Task: estimate the GGA-PBE result for beta-BMn.
Answer: mass per unit volume 6.56 g/cm³, decomposition energy (negative if stable) -63 meV per atom, cohesive energy of the solid 5.56 eV/atom and electronic DOS g(E<sub>F</sub>) 0.50 per eV per atom
When it is measured, the density is 6.2 g/cm³ (288 K).

Task: estimate the HSE result for LiClO4 (space group Pnma).
Answer: V/N 12 Å3/atom
Experimentally, it has a volume of 12.05 Å³/atom (diffraction).

Task: estimate the r²SCAN result for BeCaO<sub>2</sub> (space group I-42d, #122).
Answer: mass per unit volume 3.33 g/cm³, decomposition energy (negative if stable) 186 meV per atom and cohesive energy of the solid 5.80 eV/atom

Task: estimate the PBEsol+DMFT at 600 K, paramagnetic result for delafossite AgFeO<sub>2</sub> (space group R-3m, #166) (double counting: following, kelvin: 600).
Answer: DMFT band gap in the paramagnetic phase 2.1 eV, maximum persistent local magnetic moment along one axis in the paramagnetic state (DMFT) 4.7 Bohr magnetons and max. local √⟨m_z²⟩ (DMFT) 4.75 Bohr magnetons
In the lab, AgFeO2 (3-layer polytype, R-3m) shows an optical gap of 1.82 eV (powder, diffuse reflectance).

Q: What does r²SCAN+rVV10 give for BrF<sub>3</sub> (space group Cmc2<sub>1</sub>, #36)?
A: The formation enthalpy is -1.0 eV/atom.

Q: What does r²SCANh give for O<sub>10</sub>Ra<sub>2</sub>RbTa<sub>3</sub> (space group Amm2, #38)?
A: The formation enthalpy is -3.1 eV/atom.

Task: estimate the r²SCAN result for CoGe (space group Pnma, #62) (no spin).
Answer: V/N 13 Å3/atom

Task: estimate the GGA-PBE result for AlHg<sub>2</sub>KTe<sub>4</sub> (space group I-42d, #122).
Answer: V/N 41 Å3/atom

Task: estimate the r²SCAN result for Fe<sub>2</sub>KS<sub>4</sub> (space group I4/m, #87).
Answer: magnetization M 0.0 Bohr magnetons per atom

Q: What does r²SCAN+U give for La<sub>2</sub>LiMoO<sub>6</sub> (space group P2<sub>1</sub>/c, #14)?
A: The magnetization M is 0.1 Bohr magnetons per atom.

Q: What does r²SCAN give for PtSc<sub>2</sub>Sn (space group Fm-3m, #225)?
A: The magnetization M is 0.0 Bohr magnetons per atom.

Task: estimate the r²SCAN+rVV10 result for CdK<sub>2</sub>Sb<sub>2</sub>Sr (space group Pmc2<sub>1</sub>, #26).
Answer: magnetization M 0.0 Bohr magnetons per atom

Task: estimate the r²SCAN with independent particles and HSE06's gap result for Cu<sub>6</sub>NaRbS<sub>4</sub> (space group P-1, #2) (gap: HSE06, wavelength: 589, thickness: 500).
Answer: difference in optical absorption threshold between polarizations 0.43 eV, abs. coeff. (589 nm) 2.10 per μm, theoretical maximum solar cell efficiency for a film 500 nm thick 26.9 % and IPA optical dielectric constant 6.93

Task: estimate the r²SCAN+D4 result for I<sub>3</sub>Mo (space group Pmmn, #59).
Answer: calculated band-gap energy 1.8 eV

Q: What does r²SCAN give for GdPd<sub>3</sub> (space group Pm-3m, #221)?
A: The energy required to release solid Gd is 3.37 eV/atom.

Task: estimate the r²SCANh result for BeGa<sub>2</sub>S<sub>4</sub> (space group Pnma, #62).
Answer: formation enthalpy -0.9 eV/atom

Task: estimate the r²SCAN+rVV10 result for Cd<sub>2</sub>Mn<sub>3</sub>Te<sub>5</sub> (space group Cm, #8).
Answer: formation enthalpy -0.5 eV/atom

Q: What does r²SCAN+rVV10 give for AgAuBr<sub>2</sub> (space group C2/m, #12)?
A: The mass per unit volume is 7.14 g/cm³, the decomposition energy (negative if stable) is 60 meV per atom and the cohesive energy of the solid is 2.72 eV/atom.

Task: estimate the r²SCAN+rVV10 result for Cl<sub>4</sub>KTl (space group I4<sub>1</sub>/a, #88).
Answer: magnetization M 0.0 Bohr magnetons per atom

Q: What does the Bethe-Salpeter equation (on r²SCAN's bands) give for Br<sub>7</sub>NbTa<sub>2</sub> (space group I4/mmm, #139) (gap: HSE06)?
A: The Bethe-Salpeter binding energy E<sub>b</sub> of the first singlet exciton is 0.452 eV and the exciton singlet–triplet splitting is 76.0 meV.

Task: estimate the r²SCAN result for half-Heusler CuMnSb.
Answer: formation enthalpy -0.1 eV/atom

Q: What does HSE give for Tl2PdF4 (space group P4/mmm)?
A: The calculated band-gap energy is 3.0 eV.

Q: What does GGA-PBE give for CrMnAs (space group P4/nmm)?
A: The mass per unit volume is 7.27 g/cm³, the decomposition energy (negative if stable) is 67 meV per atom, the cohesive energy of the solid is 3.76 eV/atom and the electronic DOS g(E<sub>F</sub>) is 0.64 per eV per atom.

Q: What does r²SCAN give for As<sub>2</sub>Be<sub>2</sub>Sr (space group P-3m1, #164) (no spin)?
A: The mass per unit volume is 4.44 g/cm³ and the cohesive energy of the solid is 3.75 eV/atom.

Task: estimate the r²SCAN result for GeLaPd (space group I4<sub>1</sub>md, #109).
Answer: mass per unit volume 7.60 g/cm³, decomposition energy (negative if stable) 7 meV per atom, cohesive energy of the solid 4.98 eV/atom and electronic DOS g(E<sub>F</sub>) 0.55 per eV per atom

Task: estimate the HSE result for SrTa2O6 (space group Pbcn).
Answer: formation enthalpy -3.1 eV/atom

Q: What does r²SCAN+rVV10 give for SmTe<sub>2</sub>Tl (space group R-3m, #166) (remark: 4f moments left out)?
A: The magnetization M is 0.0 Bohr magnetons per atom.

Task: estimate the GGA-PBE result for Pt<sub>3</sub>SiU<sub>2</sub> (space group P6<sub>3</sub>/mmc, #194).
Answer: magnetization M 0.7 Bohr magnetons per atom

Task: estimate the r²SCAN result for GePt<sub>2</sub>Ta<sub>5</sub> (space group I4/mcm, #140).
Answer: calculated band-gap energy 0.0 eV

Task: estimate the r²SCAN result for Na2Sr(O2)2 (space group I-42d).
Answer: calculated band-gap energy 3.6 eV

Task: estimate the r²SCAN+U result for Fe<sub>2</sub>Gd<sub>2</sub>O<sub>7</sub>Sr (space group I4/mmm, #139).
Answer: magnetization M 0.0 Bohr magnetons per atom

Task: estimate the HSE result for AgNaP<sub>2</sub>S<sub>6</sub> (space group C2, #5).
Answer: calculated direct gap E<sub>g</sub>^dir 2.88 eV, mass per unit volume 2.65 g/cm³ and decomposition energy (negative if stable) 12 meV per atom